crystal & symmetry & case & method & remark & result & lab value \\
\hline
SnWO5 & I4mm & - & r²SCAN & - & density 4.871 g cm⁻³; mean NN distance 1.860 Å; lattice parameter a 5.297 Å; unit-cell parameter c 9.295 Å; average distance from the Sn site to its 5 nearest neighbors 1.985 Å & - \\
trigonal LiAgClBr & P3m1, #156 & +3% isotropic strain within the (10-10) plane & PBE & - & strain-induced change in total energy 3.822 meV/atom; mean in-plane normal stress in the tension-positive convention 0.866 GPa & - \\
trigonal AlTi$_2$Hf$_2$N$_3$ & P-3m1, #164 & -0.75% isotropic strain within the (0001) plane & PW91 & - & DOS within ~0.4 eV of E$_F$ 0.293 states/eV per atom & - \\
bixbyite diindium trioxide & Ia-3, #206 & -3% isotropic strain within the (001) plane & HSE06@PBE & - & calculated band gap 2.60 eV & unstrained In2O3 (cubic, Ia-3): band gap 2.8 eV (direct) \\
cubic AgLa & Pm-3m, #221 & - & CHGNet 0.3.0 (machine-learned potential) & - & bulk modulus 49 GPa & bulk modulus 48.9 GPa (270 K, from measured elastic constants) \\
tetragonal silicon(IV) sulfide & I-42d, #122 & -0.75% isotropic strain within the (001) plane & PBE+D3(BJ) & - & lowest optical-branch frequency at the BZ center (negative for an imaginary mode) 133.6 cm-1 & - \\
rhombohedral SnGeSi$_8$ & R3m, #160 & +0.75% isotropic strain within the (0001) plane & PBE & - & lattice parameter a 3.994 Å; unit-cell parameter c 48.54 Å; density 3.091 g cm⁻³; mean NN distance 2.397 Å; min. Sn–1NN distance 2.523 Å; longest Sn bond length in the first coordination shell 2.617 Å & - \\
monoclinic V$_3$CN$_2$ & C2/m, #12 & - & PET-OMat-S (machine-learned potential) & without LO-TO splitting & highest optical phonon frequency at Γ 693 cm-1 & - \\
In4TeSeS2 & Fmm2, orthorhombic & - & MACE-MPA-0 (machine-learned potential) & without LO-TO splitting & highest optical phonon frequency at Γ 303 cm-1 & - \\
orthorhombic NbTaO$_4$ & Cmmm, #65 & - & revTPSS & - & DOS within ~0.2 eV of E$_F$ 0.453 states/eV per atom & - \\
hexagonal TiW$_3$S$_4$Se$_4$ & P-6m2, #187 & - & SevenNet-0 (machine-learned potential) & doubtful: it includes the strain energy of another functional's geometry & formation energy -0.81 eV/atom & - \\
rhombohedral Cu$_5$F$_3$Cl$_2$ & R-3m, #166 & P = 3 GPa & PBEsol & - & calculated band gap 0.00 eV & - \\
SnGeSi5C5 & Cm & - & r²SCAN & - & DOS within ~0.4 eV of E$_F$ 0.138 states/eV per atom & - \\
2H-gallium(III) antimonide & - & - & r²SCAN & - & atomic volume 28.7 Å3/atom & - \\
tetragonal V$_2$SrBaO$_6$ & P4/mmm, #123 & - & PBEsol & - & formation energy -2.84 eV/atom & - \\
rhombohedral Ca$_2$N (calcium subnitride) & R-3m, #166 & P = 4.5 GPa & MS2 & - & DOS within ~0.2 eV of E$_F$ 0.330 states/eV per atom; mean magnitude of the group velocity on the Fermi surface 4.182 10⁵ m/s & - \\
trigonal PtTeSe & P3m1, #156 & - & rev-vdW-DF2 & - & DOS within ~0.2 eV of E$_F$ 0.347 states/eV per atom; mean magnitude of the group velocity on the Fermi surface 5.062 10⁵ m/s & - \\
orthorhombic MgTi$_2$O$_5$ (magnesium dititanate) & Cmc2$_1$, #36 & - & GFN1-xTB (tight binding) & - & energy relative to the Cmcm phase 8.10 meV/atom & - \\
MnFePt & Fmm2 & on the lattice of MnFeNi & RPBE & - & DOS within ~0.4 eV of E$_F$ 0.917 states/eV per atom; highest spin moment of any atom 1.642 μ_B & - \\
rhombohedral VTiC & R3m, #160 & - & PBE & - & calculated band gap 0.00 eV & - \\
RuPtNi2Ge4 & Pm & -1.2% biaxial strain in the (001) plane & PBEsol & - & longest Ni bond length in the first coordination shell 3.026 Å; ε$_⊥$ (normal to the (001) plane) 1.551 % & - \\
orthorhombic Ca$_2$OF$_2$ & Cmmm, #65 & - & r²SCAN & - & calculated band gap 3.43 eV & - \\
cubic BiPb$_2$YO$_6$ & Fm-3m, #225 & - & PBE & - & atomic volume 15.8 Å3/atom & - \\
rhombohedral Cu$_5$AuCl$_6$ & R3, #146 & - & PET-OMat-S (machine-learned potential) & - & atomic volume 20.6 Å3/atom & - \\